Computed values

According to r2SCAN meta-GGA, ordered CaGaAlSe1.5S2.5 (P1) has a mean high-frequency relative permittivity of 4.923 and a long-wavelength index of refraction (isotropic average) of 2.219.

At the r2SCAN+D3(BJ)-ATM level, Si2N2O (Cc) shows a mean high-frequency relative permittivity of 3.358 and a long-wavelength index of refraction (isotropic average) of 1.832. Measurements on Si2N2O (sinoite, Cmc21) find a refractive index of 1.855 (at 589 nm, greatest principal value).

At the AM05 level, LiNa2BrI2 (Cmcm) shows a mean high-frequency relative permittivity of 3.398 and a long-wavelength index of refraction (isotropic average) of 1.843.

At the r2SCAN meta-GGA level, SbInS3 (R3c) shows a mean high-frequency relative permittivity of 8.623 and a long-wavelength index of refraction (isotropic average) of 2.937.

According to r2SCAN+D4, ordered Mg0.2Zn0.8Te (I-4) has a mean high-frequency relative permittivity of 7.151, a long-wavelength index of refraction (isotropic average) of 2.674 and an extraordinary minus ordinary refractive index of -0.001.

According to DFT (PBEsol), Ag2Ca2SeTeF2 (P4mm) (remark: doubtful) has a mean high-frequency relative permittivity of 6.775 and a long-wavelength index of refraction (isotropic average) of 2.603.

According to r2SCAN meta-GGA, K2SO3 (P-3m1) has a mean high-frequency relative permittivity of 2.400, a long-wavelength index of refraction (isotropic average) of 1.549 and an extraordinary minus ordinary refractive index of -0.034.

At the r2SCAN+D3(BJ) level, Mg5CdS5Se (P3m1) shows a mean high-frequency relative permittivity of 4.090, a long-wavelength index of refraction (isotropic average) of 2.022 and an extraordinary minus ordinary refractive index of -0.003.

At the DFT (PBEsol) level, Ca2Zn3CdSe2Te4 (C2) (remark: doubtful) shows a mean high-frequency relative permittivity of 7.030 and a long-wavelength index of refraction (isotropic average) of 2.651.

At the r2SCAN+D4 level, ordered Rb0.5K0.5NaSe0.25S0.75 (I4mm) shows a mean high-frequency relative permittivity of 3.342, a long-wavelength index of refraction (isotropic average) of 1.828 and an extraordinary minus ordinary refractive index of 0.003.

According to DFT (PBEsol), BeZnCd2Se4 (P-42m) (remark: doubtful) has a mean high-frequency relative permittivity of 7.294 and a long-wavelength index of refraction (isotropic average) of 2.701.

According to r2SCAN meta-GGA, Na2HOCl (P21/m) has a mean high-frequency relative permittivity of 2.345 and a long-wavelength index of refraction (isotropic average) of 1.531.

At the DFT (PBEsol) level, SrI2 (P-62m) shows a mean high-frequency relative permittivity of 4.813, a long-wavelength index of refraction (isotropic average) of 2.194 and an extraordinary minus ordinary refractive index of -0.026. Experiment gives SrI2 (Pbca) a refractive index of 2.05 (at 435 nm, Eu-doped scintillator, at emission maximum).

According to r2SCAN meta-GGA, CN (Pnnm) has a mean high-frequency relative permittivity of 5.051 and a long-wavelength index of refraction (isotropic average) of 2.248. As measured, CN (Pbca) has a refractive index of 1.462 (film, at 670 nm, 100 K, two-laser interferometry).

At the r2SCAN+D3(BJ)-ATM level, ordered Cs0.5K1.5AuP (Pm) (remark: doubtful) shows a mean high-frequency relative permittivity of 6.110 and a long-wavelength index of refraction (isotropic average) of 2.472.

At the DFT (PBEsol) level, Ca8N2Sb2TeSe (Amm2) (remark: doubtful) shows a mean high-frequency relative permittivity of 8.351 and a long-wavelength index of refraction (isotropic average) of 2.890.

According to DFT (PBEsol), Sc2S2Te (Immm) ((100)-plane biaxial strain: +1.5%) (remark: doubtful) has a mean high-frequency relative permittivity of 10.80 and a long-wavelength index of refraction (isotropic average) of 3.287.

At the r2SCAN+D3(BJ) level, AlGaSrTe4 (P4/nbm) (remark: doubtful) shows a mean high-frequency relative permittivity of 7.490 and a long-wavelength index of refraction (isotropic average) of 2.737.

According to EV93, CaO (P63mc) has a mean high-frequency relative permittivity of 3.113, a long-wavelength index of refraction (isotropic average) of 1.764 and an extraordinary minus ordinary refractive index of 0.009. Experimentally, CaO (Fm-3m) has an electronic permittivity of 3.4 (from n squared). Experimentally, CaO (lime, cubic, Fm-3m) has a refractive index of 1.84 (at 589 nm).

According to r2SCAN meta-GGA, Sr3Al2P4 (C2/c) has a mean high-frequency relative permittivity of 7.273 and a long-wavelength index of refraction (isotropic average) of 2.697.

According to AK13, GaBNAs (Amm2) has a mean high-frequency relative permittivity of 6.081 and a long-wavelength index of refraction (isotropic average) of 2.466.

According to DFT (PBEsol), AlGaHgSeTe3 (P1) (remark: doubtful) has a mean high-frequency relative permittivity of 10.18 and a long-wavelength index of refraction (isotropic average) of 3.191.

At the DFT (PBEsol) level, NbLaS4 (P2/c) (remark: doubtful) shows a mean high-frequency relative permittivity of 11.08 and a long-wavelength index of refraction (isotropic average) of 3.329.

At the r2SCAN meta-GGA level, Cs2PoBr2Cl4 (I4/mmm) shows a mean high-frequency relative permittivity of 3.201, a long-wavelength index of refraction (isotropic average) of 1.789 and an extraordinary minus ordinary refractive index of 0.077.

At the DFT (PBEsol) level, ordered Ba0.25Sr0.5Ca0.25S (P2/m) shows a mean high-frequency relative permittivity of 5.008 and a long-wavelength index of refraction (isotropic average) of 2.238.

According to AK13, SrAg2Se2 (P-3m1) has a mean high-frequency relative permittivity of 5.896 and a long-wavelength index of refraction (isotropic average) of 2.428.

At the r2SCAN meta-GGA level, MgK2GeSe2S2 (C2) shows a mean high-frequency relative permittivity of 4.322 and a long-wavelength index of refraction (isotropic average) of 2.079.

At the r2SCAN+D3(BJ) level, TaHfScO6 (P42nm) (ε = +4.5% along [100], all other strain components zero) shows a mean high-frequency relative permittivity of 4.660 and a long-wavelength index of refraction (isotropic average) of 2.159.

At the AK13 level, ordered Cs2AuSb0.5P0.5 (Amm2) shows a mean high-frequency relative permittivity of 5.188 and a long-wavelength index of refraction (isotropic average) of 2.278.

At the SG4 level, orthorhombic ZnGeN2 (under uniaxial strain of +2% in the [100] direction) shows a mean high-frequency relative permittivity of 6.112 and a long-wavelength index of refraction (isotropic average) of 2.472. In experiments on ZnGeN2 (Pna21), the refractive index is 2.34 (film, at 632.8 nm, in the basal plane, TM guided mode, assumed to be n_y).

At the DFT (PBEsol) level, Sr4SbPBr2 (I-4m2) (remark: doubtful) shows a mean high-frequency relative permittivity of 6.648 and a long-wavelength index of refraction (isotropic average) of 2.578.

According to r2SCAN+D4, ordered Rb0.25K0.75NaS (I4mm) has a mean high-frequency relative permittivity of 3.259, a long-wavelength index of refraction (isotropic average) of 1.805 and an extraordinary minus ordinary refractive index of 0.008.